AlGaN3Y [Cm] (+1.5% uniaxial deformation along [001], cell otherwise fixed) was studied in HSE06@PBE, where its calculated minimum direct band gap equals 3.989 eV.
Within Stillinger-Weber (force field), Cd3S4Zn [P-43m] is found to have a shear modulus (VRH average) of 38.56 GPa, a Young's modulus (Voigt–Reuss–Hill average) of 96.48 GPa, an elastic stiffness constant C11 of 107.7 GPa, an elastic stiffness constant C12 of 43.07 GPa, an elastic stiffness constant C44 of 43.40 GPa and a VRH Poisson's ratio of 0.251.
Within SevenNet-l3i5 (machine-learned potential), Cd2SSe [R3m] (R3m-ordered, unlike-pair fraction 12%) is found to have an energy difference ΔE with respect to the R3m arrangement having 25% dissimilar-atom pairs of 0.246 meV/atom.
SrGeS3 [R3m] was studied in GLLB-SC, where its calculated minimum direct band gap equals 0.785 eV.
Within PBE, indium(II) telluride [Fm-3m] (P = 1.5 GPa) is found to have a calculated bandgap of 0.0 eV. As measured, InTe (tetragonal TlSe-type, I4/mcm) at ambient pressure has a band gap of 0.4 eV (77 K, scanning tunnelling spectroscopy).
ScAu2 [P6/mmm] (at 3 GPa) was studied in vdW-DF-cx, where its lowest q = 0 optical phonon frequency ν_opt (minus sign if imaginary) equals -25.07 cm^-1.
Within vdW-DF-cx, A15 AuNb3 (remark: doubtful: it includes the strain energy of another functional's geometry) is found to have a heat of formation of -0.1 eV atom⁻¹.
Within vdW-DF-C09, SiSn [Pmma] (biaxially strained by -1.2% in the (100) plane) is found to have an E(ε) − E(0) of 2.952 meV/atom and an average in-plane stress (σxx + σyy)/2 (tensile > 0) of -1.542 GPa.
Within EAM (force field), Au7Ni [Fm-3m] is found to have a longitudinal wave speed cL in a polycrystal of 3.419 km s⁻¹, a polycrystalline shear wave velocity of 1.351 km s⁻¹ and a Debye temperature from elastic constants of 179.7 K.
Hf2KLaO6 [P4/mmm] was studied in PW91, where its effective mass of electrons equals 0.63 m_e.
hafnium(IV) silicate [Cmmm] was studied in PET-MAD-S 1.6 (machine-learned potential), where its atomic volume equals 10 Å^3/atom. When HfSiO4 (I41/amd) is measured, the volume is 10.73 Å³/atom (diffraction).
titanium orthosilicate [F-43m] was studied in PBEsol (remark: without LO-TO splitting), where its highest Γ-point phonon frequency equals 1071 cm^-1.